Computed values

1. cubic TiBaO3 (space group Pm-3m): MS2 modulus of elasticity in shear (isotropic) 118 GPa, aggregate Young's modulus 291 GPa, polycrystalline Poisson's ratio ν 0.229, elastic stiffness constant C11 316 GPa, elastic stiffness constant C12 111 GPa, elastic stiffness constant C13 111 GPa [experiment: Young's modulus = 120 GPa (cubic, ceramic, above Tc), C11 = 214 GPa (cubic), C12 = 140 GPa (cubic); TiBaO3 (P4mm): shear modulus = 38 GPa (ceramic, 298 K, about 99% dense, ultrasonic), Poisson's ratio = 0.31 (polycrystal)]
2. zinc-blende GaAs (space group F-43m): revPBE modulus of elasticity in shear (isotropic) 39.4 GPa, aggregate Young's modulus 96.0 GPa, polycrystalline Poisson's ratio ν 0.217, elastic stiffness constant C11 94.2 GPa, elastic stiffness constant C12 37.8 GPa, elastic stiffness constant C13 37.8 GPa [experiment: shear modulus = 46.6 GPa, Young's modulus = 117 GPa, Poisson's ratio = 0.24, C11 = 118.8 GPa (single crystal, 298 K, adiabatic), C12 = 53.4 GPa (300 K)]
3. AlB2-type ScB2: B3LYP modulus of elasticity in shear (isotropic) 197 GPa, aggregate Young's modulus 441 GPa, polycrystalline Poisson's ratio ν 0.120, elastic stiffness constant C11 503 GPa, elastic stiffness constant C12 55.2 GPa, elastic stiffness constant C13 58.6 GPa [experiment: Young's modulus = 480 GPa (experiment quoted from Levchenko et al.)]
4. C15 CaAl2 (space group Fd-3m): DFT (PBE) modulus of elasticity in shear (isotropic) 40.5 GPa, aggregate Young's modulus 98.1 GPa, polycrystalline Poisson's ratio ν 0.209, elastic stiffness constant C11 111 GPa, elastic stiffness constant C12 28.7 GPa, elastic stiffness constant C13 28.7 GPa [experiment: Young's modulus = 85.5 GPa (nanoindentation), C11 = 97 GPa]
5. B1 PbS: PBE+D3 modulus of elasticity in shear (isotropic) 32.3 GPa, aggregate Young's modulus 81.6 GPa, polycrystalline Poisson's ratio ν 0.264, elastic stiffness constant C11 145 GPa, elastic stiffness constant C12 14.2 GPa, elastic stiffness constant C13 14.2 GPa [experiment: shear modulus = 34.3 GPa (isotropic-solid value), Young's modulus = 68.95 GPa (polycrystal, PECS sintered, resonant ultrasound spectroscopy), Poisson's ratio = 0.28 (galena, isotropic mean value for mineral), C11 = 127 GPa (galena, single crystal, 298 K), C12 = 28.9 GPa (galena, 298 K)]
6. cubic CeB6 (space group Pm-3m): vdW-DF2 modulus of elasticity in shear (isotropic) 125 GPa, aggregate Young's modulus 297 GPa, polycrystalline Poisson's ratio ν 0.188, elastic stiffness constant C11 440 GPa, elastic stiffness constant C12 18.3 GPa, elastic stiffness constant C13 18.3 GPa [experiment: C11 = 473 GPa (experiment of Lüthi et al. 1984), C12 = 16 GPa (experiment of Lüthi et al. 1984)]
7. ZrSiS (space group P4/nmm): DFT (LDA) modulus of elasticity in shear (isotropic) 102 GPa, aggregate Young's modulus 248 GPa, polycrystalline Poisson's ratio ν 0.222, elastic stiffness constant C11 284 GPa, elastic stiffness constant C12 87.8 GPa, elastic stiffness constant C13 86.2 GPa
8. orthorhombic FeSiO3 (space group Pbca): HSEsol modulus of elasticity in shear (isotropic) 54.9 GPa, aggregate Young's modulus 137 GPa, polycrystalline Poisson's ratio ν 0.247, elastic stiffness constant C11 150 GPa, elastic stiffness constant C12 63.4 GPa, elastic stiffness constant C13 33.2 GPa [experiment: shear modulus = 52 GPa (ferrosilite (orthorhombic pyroxene), single crystal, 298 K, isotropic average), Poisson's ratio = 0.28 (295 K, Voigt-Reuss-Hill average of measured elastic constants)]
9. BeAl2O4 (space group Pnma): r²SCAN0 modulus of elasticity in shear (isotropic) 173 GPa, aggregate Young's modulus 423 GPa, polycrystalline Poisson's ratio ν 0.219, elastic stiffness constant C11 473 GPa, elastic stiffness constant C12 134 GPa, elastic stiffness constant C13 118 GPa [experiment: shear modulus = 160 GPa (chrysoberyl, single crystal, 298 K, isotropic average), Young's modulus = 446 GPa, Poisson's ratio = 0.3]
10. hcp Os: LAK modulus of elasticity in shear (isotropic) 269 GPa, aggregate Young's modulus 661 GPa, polycrystalline Poisson's ratio ν 0.226, elastic stiffness constant C11 743 GPa, elastic stiffness constant C12 218 GPa, elastic stiffness constant C13 216 GPa [experiment: shear modulus = 275.2 GPa (single crystal, Hill average of measured single-crystal constants), Young's modulus = 675.2 GPa (single crystal, Hill average of measured single-crystal constants), Poisson's ratio = 0.227 (single crystal, Hill average of measured single-crystal constants), C11 = 749.5 GPa (single crystal, 300 K), C12 = 229.9 GPa (single crystal, 300 K), C13 = 217.8 GPa (single crystal, 300 K)]
11. α-Mn3O4: rev-vdW-DF2 modulus of elasticity in shear (isotropic) 42.2 GPa, aggregate Young's modulus 114 GPa, polycrystalline Poisson's ratio ν 0.353, elastic stiffness constant C11 239 GPa, elastic stiffness constant C12 93.2 GPa, elastic stiffness constant C13 97.0 GPa
12. trigonal CaO2H2 (space group P-3m1): DFT (PBEsol) modulus of elasticity in shear (isotropic) 21.3 GPa, aggregate Young's modulus 54.0 GPa, polycrystalline Poisson's ratio ν 0.267, elastic stiffness constant C11 107 GPa, elastic stiffness constant C12 34.9 GPa, elastic stiffness constant C13 12.1 GPa [experiment: shear modulus = 21.2 GPa (single crystal, Brillouin scattering), Young's modulus = 51.4 GPa (single crystal, Brillouin scattering), Poisson's ratio = 0.23 (single crystal, Brillouin scattering), C11 = 102 GPa (single crystal, Brillouin scattering), C12 = 36.18 GPa (portlandite), C13 = 8.4 GPa (portlandite, single crystal, Brillouin spectroscopy)]
13. rock-salt NaCl: vdW-DF3-opt2 modulus of elasticity in shear (isotropic) 16.8 GPa, aggregate Young's modulus 41.9 GPa, polycrystalline Poisson's ratio ν 0.246, elastic stiffness constant C11 60.6 GPa, elastic stiffness constant C12 11.0 GPa, elastic stiffness constant C13 11.0 GPa [experiment: shear modulus = 15 GPa (halite), Young's modulus = 40 GPa (polycrystal, hot forged), Poisson's ratio = 0.25 (rock salt), C11 = 49.6 GPa (single crystal, 298 K), C12 = 13.11 GPa (single crystal, 300 K)]
14. tetragonal Ni2LuB2C (space group I4/mmm): vdW-DF3-opt2 modulus of elasticity in shear (isotropic) 76.2 GPa, aggregate Young's modulus 203 GPa, polycrystalline Poisson's ratio ν 0.329, elastic stiffness constant C11 285 GPa, elastic stiffness constant C12 169 GPa, elastic stiffness constant C13 139 GPa [experiment: C11 = 293.9 GPa (77 K, ultrasonic phase method), C12 = 163.4 GPa (77 K, ultrasonic phase method)]
15. MnP-type CoP: r²SCAN+D3 modulus of elasticity in shear (isotropic) 124 GPa, aggregate Young's modulus 311 GPa, polycrystalline Poisson's ratio ν 0.253, elastic stiffness constant C11 400 GPa, elastic stiffness constant C12 133 GPa, elastic stiffness constant C13 120 GPa
16. body-centered cubic Nb: vdW-DF-cx modulus of elasticity in shear (isotropic) 26.9 GPa, aggregate Young's modulus 77.0 GPa, polycrystalline Poisson's ratio ν 0.430, elastic stiffness constant C11 261 GPa, elastic stiffness constant C12 144 GPa, elastic stiffness constant C13 144 GPa [experiment: shear modulus = 39 GPa (bcc), Young's modulus = 103 GPa, Poisson's ratio = 0.38 (annealed), C11 = 247 GPa (bcc), C12 = 134 GPa]